When A15 SnTa₃ (P = 4 GPa) is calculated with LAK, the density of states within about 0.2 eV of the Fermi energy is 0.983 states/eV per atom.

We ran DFT-LDA on HfMoNb (P4/nmm, #129) and found that its density of states within about 0.2 eV of the Fermi energy is 1.250 states/eV per atom.

We ran B3LYP on MgCN₂ (magnesium cyanamide) (R3̄m, #166) (uniaxial strain ε = -2% along [0001]) and found that its computed band gap Eg is 5.71 eV.

When BeAg2SnS4 (I-42m) is calculated with DFT-LDA (remark: doubtful: it includes the strain energy of another functional's geometry), the formation enthalpy is -0.47 eV atom⁻¹.

When As₅Ga₂In₃ (C2, #5) is calculated with SCAN (remark: doubtful: it includes the strain energy of another functional's geometry), the formation enthalpy is -0.34 eV atom⁻¹.

We ran GGA-PBEsol on α-SnS (Pnma) (+1.6% biaxial strain in the (001) plane) (remark: doubtful: it relaxed to a cell whose proportions differ from the given one's by over 8%) and found that its volume per atom is 23.8 A^3/atom. When unstrained SnS (Pnma) is measured, the volume is 24.54 Å³/atom (diffraction).

We ran MS2 on O₆SrTeW (P3, #143) (at the lattice parameters of BaTeWO₆) (remark: doubtful) and found that its harmonic average of the effective mass of holes over crystal directions is 5.294 mₑ.

We ran r2SCAN-L on Ni₆PdPt (P6̄m2, #187) (ferromagnetic configuration) and found that its density of states within about 0.2 eV of the Fermi energy is 1.793 states/eV per atom, its spin polarization ratio near the Fermi energy is -82.36 % and its maximum atom-resolved spin moment is 0.731 μ_B.